Formula, Space group, Case, Functional, Remark, Result, measured
Ti4TaAg3, "P4/mmm, no. 123", -, DFT-PBEsol, -, bulk modulus B 132 GPa, -
Hf2Si, "I4/mcm, no. 140", -, DFT-HSE06, -, volume per atom 18.7 Å³ per atom, -
ZrFeRhGa, F-43m, at 6 GPa, DFT-PBEsol, -, lowest zone-centre optic mode frequency (negative when imaginary) 204.3 1/cm, -
InSbTeO6, "P312, no. 149", -, MACE-MPA-0 (machine-learned potential), -, elastic stiffness coefficient c44 20.59 GPa; Poisson's ratio (Hill) 0.311; polycrystalline longitudinal sound velocity 4.618 km s⁻¹; polycrystalline shear wave velocity 2.420 km s⁻¹; elastic Debye temperature θD 316.0 K, -
CaTiO3, "R3c, no. 161", -, DFT-r2SCAN, -, calculated bandgap energy 3.22 eV, CaTiO3 (Pnma): band gap 3.5 eV (approximate value)
ordered InP0.5As0.5, "Pmc2_1, no. 26", -, PET-OMat-S (machine-learned potential), -, volume per atom 28.0 Å³ per atom, -
CuC2NH2Br, "P-1, no. 2", +1.2% biaxial strain in the (010) plane, rVV10, -, energy relative to the unstrained structure 0.221 meV atom⁻¹; half-trace of the in-plane stress tensor (compression negative) 0.223 GPa, -
Ga2O3, C2/m, -, DFT-PBEsol, -, mean distance between the Ga site and its first-shell neighbors 2.139 Å, -
MnZn4, "Im-3m, no. 229", -, TPSS, not the ground state, total magnetic moment per atom 0.00 μB per atom, -
ordered Cd0.5Zn0.5PbAs2, "I-4, no. 82", on the lattice of CdZnPb2Sb4, DFT-r2SCAN, without LO-TO splitting, top zone-centre optical mode 149 1/cm, -
Cd4Zn2S3Se3, P3m1, -, DFT-r2SCAN, -, elastic stiffness coefficient c13 41.67 GPa; elastic stiffness coefficient c33 107.7 GPa; elastic stiffness coefficient c44 15.65 GPa; Poisson's ratio (Hill) 0.356; polycrystalline longitudinal sound velocity 4.072 km s⁻¹; polycrystalline shear wave velocity 1.927 km s⁻¹, -
CaAuAs, "I4_1md, no. 109", -, DFT-PBEsol, -, volume per atom 22.5 Å³ per atom, -
ordered Hf0.5Zr0.5SeTe, "P-3m1, no. 164", -, r2SCAN+rVV10, -, lattice parameter a 3.847 Å; lattice parameter c 13.09 Å; density ρ 6.760 g/cm³; mean nearest-neighbour distance 2.787 Å, -
BeS, "P4_2/mnm, no. 136", +4.5% biaxial strain in the (001) plane, DFT-HSE06, -, calculated lowest direct bandgap 5.211 eV, -
ZrGeO4, "I4_1/a, no. 88", +1.5% biaxial strain in the (001) plane, DFT-HSE06, -, lattice parameter a 4.935 Å; lattice parameter c 10.42 Å; density ρ 5.964 g/cm³; mean nearest-neighbour distance 1.844 Å; minimum first-shell distance around O 1.779 Å; longest O bond length in the first coordination shell 1.779 Å, "unstrained ZrGeO4 (scheelite, I41/a): a = 4.871, c = 10.57 Å"
ordered Hg0.25Mg0.75Se0.75Te0.25, "P3m1, no. 156", -1.2% biaxial strain in the (11-20) plane, PBEsol+D3, -, energy relative to the unstrained structure 1.582 meV atom⁻¹; half-trace of the in-plane stress tensor (compression negative) -0.595 GPa, -
CdSiF6, R-3, "+2% biaxial strain in the (10-10) plane, other dimensions held", DFT-HSE06, -, mean nearest-neighbour distance 1.760 Å; minimum first-shell distance around F 1.692 Å; longest F bond length in the first coordination shell 1.694 Å, -
La3LuLi4O4, "I4mm, no. 107", -, SevenNet-l3i5 (machine-learned potential), doubtful: it relaxed to a cell whose proportions differ from the given one's by over 8%, E_form -1.84 eV/atom, -
stannite-type Cu2HgSnSe4, -, +0.5% uniaxial strain along [110], DFT-r2SCAN, without LO-TO splitting, top zone-centre optical mode 228 1/cm, -
TiW2O8, "P-3m1, no. 164", -, r2SCAN+D3(BJ), -, calculated lowest direct bandgap 2.991 eV, -
TaAg, "P4/mmm, no. 123", -, DFT-PBEsol, -, electrical resistivity at 300 K 16.2 μΩ·cm, -
Ta5Pd2, "I4/mmm, no. 139", +2.4% biaxial strain in the (001) plane, MACE-MPA-0 (machine-learned potential), -, energy relative to the unstrained structure 16.54 meV atom⁻¹; half-trace of the in-plane stress tensor (compression negative) 6.163 GPa, -
rhombohedral KNbO3, -, -, DFT-HSE06, -, calculated bandgap energy 3.67 eV, -
Sn2TeSe6, "P-31m, no. 162", -, rVV10, -, E_form -0.19 eV/atom, -
ZnLa2VO6, "R-3, no. 148", -, DFT-HSE06, -, density ρ 6.789 g/cm³; mean nearest-neighbour distance 2.030 Å; lattice parameter a 5.599 Å; lattice parameter c 13.25 Å; mean distance between the zinc site and the 6 closest atoms 2.081 Å, -
ε-TaN, "P-62m, no. 189", -, TM, -, volume per atom 11.4 Å³ per atom, volume 11.34 Å³/atom (diffraction)
Ge2TeSe4S2, "C2, no. 5", -, rVV10, -, lowest zone-centre optic mode frequency (negative when imaginary) 56.71 1/cm, -
MgSc2Pd3, "P4/mmm, no. 123", -, DFT (LDA), -, volume per atom 16.3 Å³ per atom, -
Cs2Y2CaMgSe6, "Amm2, no. 38", -, DFT-r2SCAN, -, mh* (harmonic average over directions) 1.806 m₀, -
Nb3Ti2Mo4, "P-3m1, no. 164", on the lattice of Nb3W2Mo4, DFT-r2SCAN, doubtful, DOS within ~0.2 eV of EF 1.039 states/eV per atom, -
KPtF6, "R-3, no. 148", -, r2SCAN+D3(BJ)+SOC, -, E_form -1.97 eV/atom, -
SrCa2As2, "P-3m1, no. 164", -2.4% biaxial strain in the (0001) plane, mBEEF, -, energy relative to the unstrained structure 10.61 meV atom⁻¹; half-trace of the in-plane stress tensor (compression negative) -2.045 GPa, -